Calculated properties

* CTi2 (Fd-3m): PBEsol V/N 13 Å³ per atom
* ordered InSe0.5S0.5 (Pmn21), neutral selenium-on-indium antisite (Se(In)) (next to 1 In and 3 S), 32 atoms per supercell, pure elements as reference: PBEsol defect formation enthalpy ΔHf 2.3 eV
* BN (P-6m2), neutral fluorine interstitial (F(i)), 36 atoms per supercell: rev-vdW-DF2 greatest distance moved by any host atom 0.284 Å
* Al4IrNiPtRu (Pmmm): PBE DOS near EF (about ±0.4 eV) 0.338 states/eV per atom, energy relative to the composition-weighted average of RuPt2NiAl4 and RuIr2NiAl4 in their Pmmm forms 3.271 meV per atom
* wolframite-type ScTaO4 (P2/c), (001) surface, 7.6 Å film: LDA average nearest-neighbor distance 1.915 Å, film thickness measured between the outermost atomic centers 6.697 Å, shortest interatomic distance 1.835 Å
* ordered In0.8Ga0.2As (R3m), substitutional selenium impurity at the arsenic site (Se(As)) (site 3 of 5), on 1 of 20 sublattice sites: PBE+D3(BJ) (remark: doubtful: it includes the strain energy of another functional's geometry) energy of substitution -0.1 eV
* 2H-S2Ta (P63/mmc), 2D sheet, layer number N = 1: vdW-DF-cx workfunction 6.1 eV; vs measured: S2Ta (P63/mmc): work function 5.6 eV
* tetragonal HfO3Sr(100) surface, 11.4 Å slab: PBEsol CBM depth below vacuum 2.2 eV
* CoGePdSi(001) surface (P21), 4.7 Å slab: PBE DOS near EF (about ±0.2 eV) 0.791 states/eV per atom
* ordered Si0.5Ge0.25Sn0.25(11-20) surface (R3m), hydrogen-terminated film, 6.1 Å thick: r2SCAN E_vac − E_VBM 4.9 eV
* GeSi2N4 (Cc), neutral Ge vacancy, 28-atom cell: PBEsol net spin magnetic moment per cell 4 μB, largest single-site spin moment (m_max) 0.455 μB
* CuRu3(11-20) surface (P-6m2), 6.8 Å slab: PET-OMAD-S (machine-learned potential) γ_surf 3.1 J/m^2
* InN, (10-10) film, about 12 Å thick, with Ga for the outermost In: HSE06@PBE CBM depth below vacuum 5.2 eV
* B20 AlPt (P213), neutral platinum vacancy (V(Pt)), 32 atoms per supercell: PBEsol (remark: doubtful) DOS near EF (about ±0.4 eV) 0.199 states/eV per atom
* C4TaTiV2 (P2/c), substitutional chromium impurity at the vanadium site (Cr(V)) (site 2 of 2), 25% Cr-doped: PBE a-axis length 5.220 Å, lattice constant b 6.076 Å, cell parameter along the c axis 5.251 Å, mean distance between the dopant and its 6 nearest neighbours 2.112 Å, relative change in volume per atom -0.404 %
* CdInSb2Sr (P3m1): LAK (remark: doubtful: it includes the strain energy of another functional's geometry) ΔEf -0.5 eV per atom